Computed values

Crystal, Space group, System, Theory, Remark, Theoretical electronic band gap [eV], experimental value
Sc(AsF₆)F₂, #12, -, r2SCAN+rVV10, -, 6.0, -
BaPb₂MgCd₄O₈, #139, -, r2SCAN, -, 0.0, -
Cu₉Ge, #1, -, r2SCAN, -, 0.0, -
Fe₂Se₃, #164, -, HSE06, -, 0.0, -
Li₃Mg(CO₃)(PO₄), #2, -, HSE06, -, 7.3, -
K₃AlTa₄Si₂O₁₇, #12, -, HSE06, -, 4.0, -
zincblende GaAs, #216, -, HSE06, -, 1.4, band gap = 1.5 eV (300 K)
HgNb₂O₆, #60, -, r2SCAN+rVV10, -, 3.3, -
BeSc₂SiN₄, #4, -, HSE06, -, 2.7, -
Er₂Al₃N₅, #36, spin-unpolarized, r2SCAN, 4f levels left out, 2.1, -
CoIr₂S₅, #82, -, r2SCAN+rVV10, -, 0.0, -
AlCO₂N, #15, -, HSE06, -, 3.2, -
MnF₃, #15, -, HSE06, -, 2.4, -
FeGa₂S₅, #31, -, HSE06+D3, -, 1.7, -
wurtzite-derived MgGeN₂, -, -, HSE06, -, 4.2, "MgGeN2 (Pna21): band gap = 4.28 eV (film, optical transmittance)"
TeO₂, #60, -, HSE06, -, 4.2, TeO2 (amorphous): optical gap = 3.79 eV (bulk glass)